Calculated properties

BiFr₄AsSb₄ [Fmm2] | TPSSh | theoretical VBM–CBM gap 0.79 eV
chalcostibite copper antimony disulfide [Pnma], ε_[010] = -0.8%, uniaxial | DFT (PBEsol) (remark: without LO-TO splitting) | maximum zone-center phonon frequency (no LO-TO splitting) 345 cm-1 [lab value: CuSbS2 (orthorhombic chalcostibite, Pnma): highest zone-centre phonon 332 cm⁻¹ (film, Raman spectroscopy)]